{"compound": "Ba1 Bi2 O4", "space_group": "#12", "system": "+2.4% (100) biaxial strain", "method": "HSE06+D3(BJ)", "theoretical band gap E_g [eV]": 3.6}
{"compound": "Al1 As4 Ga5 Sb2", "space_group": "#25", "system": "same cell size and shape as Ga5AlP4Sb2", "method": "LDA", "theoretical band gap E_g [eV]": 0.3}
{"compound": "Ga1 In1 P1 Sb1", "space_group": "#129", "system": "same cell size and shape as InGaSbAs", "method": "LDA", "theoretical band gap E_g [eV]": 0.0}
{"compound": "high-temperature tetragonal niobium oxide phosphate", "method": "HSE06", "theoretical band gap E_g [eV]": 5.0}
{"compound": "Ga5N2PAs2", "space_group": "R3m", "method": "HSE03", "theoretical band gap E_g [eV]": 0.0}
{"compound": "GaAlO3", "space_group": "R3c", "method": "SCAN", "theoretical band gap E_g [eV]": 4.7, "measured": "GaAlO3 (alloy, R-3c): band gap 6.45 eV (film, XPS energy-loss onset)"}
{"compound": "ordered Mg0.5Hg0.5S", "space_group": "#12", "system": "same cell size and shape as MgHgSe2", "method": "HSE06", "theoretical band gap E_g [eV]": 2.5}
{"compound": "Hf2WSi6", "space_group": "C222", "method": "PBEsol", "theoretical band gap E_g [eV]": 0.0}
{"compound": "Cl6 In1 Li2 Na1", "space_group": "#146", "system": "-1.6% (10-10) biaxial strain", "method": "PBEsol", "theoretical band gap E_g [eV]": 3.7}
{"compound": "BeIn2SiN4", "space_group": "I-42m", "method": "revM11", "theoretical band gap E_g [eV]": 8.1}
{"compound": "half-Heusler NbRhSn", "system": "uniaxially strained by +0.75% along [111]", "method": "GW (G0W0@HSE06)", "theoretical band gap E_g [eV]": 1.1}
{"compound": "Al1 Cs1 Se3", "space_group": "#9", "system": "+1.6% (001) biaxial strain, out-of-plane dimension fixed", "method": "B3LYP", "theoretical band gap E_g [eV]": 3.1}
{"compound": "strontium thioaluminate", "space_group": "#97", "system": "+1.6% (110) biaxial strain", "method": "LDA", "theoretical band gap E_g [eV]": 3.5}
{"compound": "Rh3In", "space_group": "Pm-3m", "system": "on the lattice of Pt3In", "method": "PBEsol", "theoretical band gap E_g [eV]": 0.0}
{"compound": "LaSF", "space_group": "P-6m2", "method": "r2SCAN", "theoretical band gap E_g [eV]": 2.0, "measured": "LaSF (P4/nmm): optical gap 2.8 eV (at an unstated temperature)"}
{"compound": "MgNiIn", "space_group": "I4mm", "method": "r2SCAN+rVV10", "theoretical band gap E_g [eV]": 0.0}
{"compound": "As1 Cl4 Rb1", "space_group": "#5", "method": "HSE06", "theoretical band gap E_g [eV]": 4.1}
{"compound": "Ba2 Ga1 Nb1 O6", "space_group": "#225", "system": "+1.5% (111) biaxial strain", "method": "HISS", "theoretical band gap E_g [eV]": 5.4}
{"compound": "Na2 P1 Rb1", "space_group": "#166", "method": "CAM-B3LYP", "theoretical band gap E_g [eV]": 3.1}
{"compound": "As3 Ga1 In3 P1", "space_group": "#38", "method": "HSE06", "theoretical band gap E_g [eV]": 0.4}
{"compound": "Ba1 Cd3 Zn1", "space_group": "#107", "method": "HSE06", "theoretical band gap E_g [eV]": 0.0}
{"compound": "Cu1 Ir2 Zn1", "space_group": "#99", "system": "uniaxially strained by +1.5% along [100]", "method": "HSE06", "theoretical band gap E_g [eV]": 0.0}
{"compound": "Cs2HgBr", "space_group": "Cmcm", "method": "optB88-vdW", "theoretical band gap E_g [eV]": 0.0}
{"compound": "elpasolite Cs2LiLuCl6", "method": "optB88-vdW", "theoretical band gap E_g [eV]": 5.1}